DFT results

At the GGA-PBE level, a Sn atom occupying an Al lattice site (Sn_Al) (site 1 of 4) in Al5Ta3 in Pmmm, no. 47 (5% Sn) shows a length of lattice vector a of 3.876 Å, a unit-cell parameter b of 4.102 Å, a c of 8.352 Å, an average distance from the impurity site to the 12 nearest atoms of 2.941 Å and a ΔV_atom/V_atom of 1.263 %. According to GGA-PBEsol, a Sn atom occupying a Sb lattice site (Sn_Sb) in zinc-blende aluminum antimonide (1 in 16) has a length of lattice vector a of 6.158 Å, an average distance from the impurity site to the 4 nearest atoms of 2.638 Å and a ΔV_atom/V_atom of 0.110 %. At the r²SCAN level, MgPbSeTe in R3m, no. 160 shows a length of lattice vector a of 4.247 Å and a c of 21.32 Å. According to r²SCAN, MoW2Ge2Si4 in Fmm2, no. 42 has a length of lattice vector a of 4.596 Å, a unit-cell parameter b of 7.932 Å and a c of 13.78 Å. According to GGA-PBE, Nb3Te4 in P6_3/m, no. 176 has a length of lattice vector a of 10.79 Å, a c of 3.636 Å, a volumetric mass density of 7.148 g/cc, an average nearest-neighbor distance of 2.802 Å and a shortest interatomic contact of 2.786 Å. Measurements on it find a = 10.671, c = 3.647 Å (X-ray powder diffraction). According to GGA-PBE, In4PAs2Sb in Pmm2 has a length of lattice vector a of 4.409 Å, a unit-cell parameter b of 8.852 Å and a c of 6.224 Å. At the GGA-PBE level, InBNP in P3m1, no. 156 shows a length of lattice vector a of 3.375 Å, a c of 5.727 Å, a volumetric mass density of 5.015 g/cc, an average nearest-neighbor distance of 1.828 Å and a mean bond length at the In site for 3-fold coordination of 2.159 Å. At the r²SCAN level, AuCsO in Cmcm, no. 63 shows a length of lattice vector a of 5.835 Å, a unit-cell parameter b of 10.68 Å, a c of 5.930 Å, a volumetric mass density of 6.215 g/cc, an average nearest-neighbor distance of 2.346 Å and a shortest interatomic contact of 2.024 Å. Experiment gives AuCsO (tetragonal, KAgO type, I-4) a density of 7.21 g/cm³ (X-ray).